First-principles data

Q: What does DFT-HSE06 give for hexagonal diamond Si in P63/mmc?
A: The V/N is 20.0 Å³ per atom.
Experimentally, Si (Fd-3m) has a volume of 20.02 Å³/atom (diffraction).

Q: What does MACE-MPA-0 (machine-learned potential) give for LiBaOH in P4/nmm?
A: The V/N is 14.9 Å³ per atom.

Task: estimate the MACE-MPA-0 (machine-learned potential) result for Sr2SnIrO6 in C2/m.
Answer: V/N 13.3 Å³ per atom

Q: What does DFT-r2SCAN give for Ru3Ni in Pmm2 (-0.75% biaxial strain in the (001) plane)?
A: The V/N is 12.8 Å³ per atom.

Q: What does DFT-PBEsol give for In3As2Sb in P-3m1?
A: The V/N is 24.2 Å³ per atom.

Task: estimate the MACE-MPA-0 (machine-learned potential) result for Ta5Mn4Ni in P4/mmm.
Answer: V/N 14.3 Å³ per atom

Task: estimate the r²SCAN+D3(BJ)-ATM result for C13H10N4O5 in C2 (+1.5% biaxial strain in the (010) plane).
Answer: V/N 9.8 Å³ per atom
As measured, unstrained C13H10N4O5 (C2) has a volume of 9.89 Å³/atom (120 K, diffraction).

Q: What does DFT-HSE06 give for CaIrO3 in P6_322 (at 6 GPa)?
A: The V/N is 12.9 Å³ per atom.
When CaIrO3 (Cmcm) at ambient pressure is measured, the volume is 11.31 Å³/atom (205 K, diffraction).